Calculated properties

| formula | space group | method | result | measured |
|---|---|---|---|---|
| AuCu3-type LaPd3 | - | SCAN | unit-cell edge length a 4.186 Å | a = 4.226 Å (295 K) |
| defect chalcopyrite mercury selenogallate | - | optB86b-vdW | unit-cell edge length a 5.773 Å; cell parameter along the c axis 10.893 Å | a = 5.7 Å |
| CaAlSiN3 (calcium aluminum silicon nitride) | #9 | PBE+D3 | unit-cell edge length a 9.846 Å; b 5.649 Å; cell parameter along the c axis 5.033 Å; angle between the a and c axes 90.15 degrees | - |
| C15 ZrCo2 | - | MS2 | unit-cell edge length a 6.918 Å | a = 6.96 Å (polycrystal, X-ray diffraction at room temperature) |
| rhombohedral lanthanum aluminium oxide | - | HSE06+D3 | unit-cell edge length a 5.308 Å; cell parameter along the c axis 12.954 Å | a = 5.365, c = 13.111 Å (neutron powder diffraction) |
| Pt2Al3 | #164 | HSE06 hybrid DFT | unit-cell edge length a 4.220 Å; cell parameter along the c axis 5.159 Å | a = 4.209 Å (hexagonal) |
| alpha-zirconium | #194 | rVV10 | unit-cell edge length a 3.247 Å; cell parameter along the c axis 5.197 Å | a = 3.231, c = 5.148 Å (α (hexagonal), 293 K) |
| CsErZnSe3 | #63 | DFT (PBE) | unit-cell edge length a 4.156 Å; b 16.272 Å; cell parameter along the c axis 10.934 Å | a = 4.117, b = 15.816, c = 10.857 Å (153 K, diffraction, on the paper's own axes) |
| dolomite (calcium magnesium dicarbonate) | - | SCAN | unit-cell edge length a 4.794 Å; cell parameter along the c axis 15.867 Å | a = 4.813, c = 16.022 Å (dolomite) |
| KEuPSe4 | P21/m | vdW-DF3-opt2 | unit-cell edge length a 6.770 Å; b 6.859 Å; cell parameter along the c axis 8.911 Å; angle between the a and c axes 107.96 degrees | a = 6.847, b = 6.952, c = 9.044 Å (crystal structure refinement, on the paper's own axes) |
| ZrS3 | P21/m | revPBE+D3 | unit-cell edge length a 5.044 Å; b 3.588 Å; cell parameter along the c axis 8.716 Å; angle between the a and c axes 97.14 degrees | a = 5.111, b = 3.618, c = 8.973 Å (powder XRD at room temperature, on the paper's own axes) |
| MnGeAs2 (manganese germanium diarsenide) | #122 | B3LYP | unit-cell edge length a 5.933 Å; cell parameter along the c axis 11.341 Å | - |